DFT results

With r2SCAN shifted to the HSE06 gap, we obtain for SrHF [P4/nmm, No. 129] a refractive index at long wavelengths of 1.62, an electronic permittivity of 2.61, a refractive index at 589 nm of 1.64, a birefringence at long wavelengths of 0.024, a birefringence at 589 nm of 0.031 and a Abbe number of 33. Calculations on SnNa2SiS4 [Pmn21, No. 31] with r2SCAN+rVV10 yield a formation energy of -0.98 eV per atom. Calculations on Fe3Dy2Si5 [P4/mnc, No. 128] with DFT-r2SCAN yield a net moment without 4f moments of 0.00 μB per formula unit. With r2SCAN shifted to the HSE06 gap, we obtain for 1:2 ordered perovskite Nb2MgBa3O9 a refractive index at long wavelengths of 2.10, an electronic permittivity of 4.40, a refractive index at 589 nm of 2.15, a birefringence at long wavelengths of 0.022, a birefringence at 589 nm of 0.025 and a Abbe number of 29. Calculations on ThCaSi2O7 [C2, No. 5] with r2SCAN + SOC yield a valence spin splitting of 100 meV, a conduction spin splitting of 5 meV and a conduction spin splitting coefficient α of 0.18 eV Å. Calculations on Bi2Ag [C2/m, No. 12] with r2SCAN+rVV10 yield an interband ε2 (0.5 eV) of 33, an interband ε2 (0.75 eV) of 32, an interband ε2 (1 eV) of 29, an interband ε2 (1.25 eV) of 27, an interband ε2 (1.5 eV) of 27 and an interband ε2 (2 eV) of 17. With DFT-r2SCAN, we obtain for Al6PdSr2 [P-3m1, No. 164] an interband ε2 (3 eV) of 12 and an interband ε2 (5 eV) of 5.0. With r2SCAN+rVV10, we obtain for BaSrMgSbAs [Cmc21] an electrons per atom (filled shells, Ba 5p) of 6.0, a band centre from the valence band top (filled shells, Ba 5p) of -13.08 eV, an electrons per atom (filled shells, Sb 5s) of 1.8, a band centre from the valence band top (filled shells, Sb 5s) of -8.24 eV, an electrons per atom (filled shells, Sb 5p) of 5.0 and a band centre from the valence band top (filled shells, Sb 5p) of -1.24 eV. With DFT-r2SCAN, we obtain for Ga7S10 [R32, No. 155] a bulk modulus of 27 GPa. Calculations on Zr2Se3S [Pmn21] with r2SCAN+rVV10 yield a nearest neighbours (Zr–S) of 2.56 Å and a nearest neighbours (Zr–Se) of 2.68 Å. With r2SCAN+U, we obtain for RhCu3Ba2F12 [R-3m, No. 166] an electrons per atom (filled shells, F 2p) of 5.6 and a band centre from the Fermi level (filled shells, F 2p) of -5.29 eV. Calculations on BaCaBiH [P4/nmm] with r2SCAN+rVV10 yield an electrons per atom (filled shells, H 1s) of 1.6 and a band centre from the valence band top (filled shells, H 1s) of -1.80 eV. Calculations on PaHTeBr [R3m, No. 160] with r2SCAN+rVV10 yield an electrons per atom (filled shells, Te 5s) of 1.7, a band centre from the Fermi level (filled shells, Te 5s) of -11.08 eV, an electrons per atom (filled shells, Te 5p) of 4.1, a band centre from the Fermi level (filled shells, Te 5p) of -2.55 eV, an electrons per atom (filled shells, Br 4p) of 5.1 and a band centre from the Fermi level (filled shells, Br 4p) of -5.16 eV. With DFT-r2SCAN, we obtain for Pd4LaBa5 [C2/m, No. 12] a formation energy of -0.51 eV per atom. Calculations on Cu4Li3KF12 [C2/m, No. 12] with r2SCAN+U yield a net magnetic moment of 0.00 μB per atom. With DFT-r2SCAN, we obtain for InAg2Ca3 [Cmmm, No. 65] a reflectance (450 nm) of 43 %, a reflectance (550 nm) of 50 %, a reflectance (633 nm) of 69 % and a reflectance (650 nm) of 70 %. Calculations on SnNiBa [P21/c, No. 14] with DFT-r2SCAN yield a quadrupole coupling size (Ni) of 10.9 MHz, a highest NQR line (Ni) of 6.06 MHz, a field gradient Vzz (Sn) of 16.1 ×10²¹ V/m² and a field gradient's asymmetry (Sn) of 0.95. In experiments on BaAlBO3F2 (P-62c), the optical gap is 7.52 eV (UV absorption edge). With DFT-HSE06, we obtain for BaAlBO3F2 [P-62c, No. 190] a theoretical band gap of 8.30 eV. Calculations on SnNi2Ti2 [Cmmm, No. 65] with DFT-r2SCAN yield a states at the Fermi level per eV per atom of its element (Ti 3d) of 0.80, a states at the Fermi level per eV per atom of its element (Ni 3d) of 0.31, a states at the Fermi level per eV per atom of its element (Sn 5s) of 0.029 and a states at the Fermi level per eV per atom of its element (Sn 5p) of 0.21. Calculations on Ca2Fe3O8 [P-1] with r2SCAN+U yield a shear modulus of 43.6 GPa, a Young's modulus of 116 GPa, a Poisson ratio of 0.33, a density of 3.97 g/cm³, a hydrostatic bulk modulus of 109 GPa and a universal anisotropy index of 1.5. With DFT-r2SCAN, we obtain for the Mössbauer hyperfine parameters of 121Sb in HfMnSb2O8 [Cmmm, No. 65] an isomer shift against InSb (Sb) of 7.63 mm/s, a quadrupole coupling (Sb) of -5.31 mm/s, a field gradient Vzz (Sb) of 12.1 ×10²¹ V/m² and a field gradient's asymmetry (Sb) of 0.91. Calculations on FePdAu [I4mm] with DFT-r2SCAN yield a net magnetic moment of 1.17 μB per atom. With r2SCAN+rVV10 shifted to the HSE06 gap, we obtain for CaH4P2O4 [C2/c, No. 15] a refractive index at long wavelengths of 1.60, an electronic permittivity of 2.56, a refractive index at 589 nm of 1.61, a birefringence at long wavelengths of 0.054, a birefringence at 589 nm of 0.055 and a Abbe number of 58. Calculations on Nb4VO12 [P1] with r2SCAN+U yield a mean Bader basin volume (Nb) of 9.3 Å³, a mean Bader basin volume (V) of 7.1 Å³ and a mean Bader basin volume (O) of 14.2 Å³.